At the SevenNet-l3i5 (machine-learned potential) level, BaPbMgO2Br2 in Cm (remark: without LO-TO splitting) shows a highest zone-center phonon frequency of 551 cm-1.
At the DFT-r2SCAN level, TiIrCoIn in F-43m (on the lattice of ScIrCoIn) (remark: without LO-TO splitting) shows a highest zone-center phonon frequency of 203 cm-1.
According to MACE-MPA-0 (machine-learned potential), K2MnCl4Br2 in I4/mmm (+2.4% biaxial strain in the (001) plane, other dimensions held) (remark: without LO-TO splitting) has a highest zone-center phonon frequency of 319 cm-1.
As measured, SiC (3C (zinc blende), F-43m) has a highest zone-centre phonon of 797.5 cm⁻¹ (292 K, FTIR reflectance). According to MACE-MPA-0 (machine-learned potential), 8H-SiC in P63mc (remark: without LO-TO splitting) has a highest zone-center phonon frequency of 873 cm-1.
At the DFT-HSE06 level, Hf2AlN (hafnium aluminum nitride) in R-3m (remark: without LO-TO splitting) shows a highest zone-center phonon frequency of 546 cm-1.
According to MACE-MPA-0 (machine-learned potential), ZrHfNbN3 (zirconium hafnium niobium nitride) in P3m1 (remark: without LO-TO splitting) has a highest zone-center phonon frequency of 478 cm-1.
According to rev-vdW-DF2, L12 FePd3 (at 10 GPa) (remark: without LO-TO splitting) has a highest zone-center phonon frequency of 244 cm-1.
According to GFN1-xTB (tight binding), InAl2As3 (indium aluminum arsenide) in Imm2 (-2.4% isotropic strain within the (001) plane) (remark: without LO-TO splitting) has a highest zone-center phonon frequency of 390 cm-1.
At the PET-OMat-S (machine-learned potential) level, the Ti-Sn compound Ti2Sn in P6_3/mmc (+3% biaxial strain parallel to (0001), zero out-of-plane strain) (remark: without LO-TO splitting) shows a highest zone-center phonon frequency of 268 cm-1.
According to DFT-HSE06, CdAlSiN3 in P2_1 (-3% isotropic strain within the (100) plane) (remark: without LO-TO splitting) has a highest zone-center phonon frequency of 953 cm-1.
According to DFT-r2SCAN, ilmenite-type magnesium metastannate (remark: without LO-TO splitting) has a highest zone-center phonon frequency of 640 cm-1.
In experiments on NO2 (Im-3) at ambient pressure, the highest zone-centre phonon is 1724 cm⁻¹ (Raman). According to r²SCAN+D3(BJ), monoclinic nitrogen dioxide (at 4 GPa) (remark: without LO-TO splitting) has a highest zone-center phonon frequency of 1814 cm-1.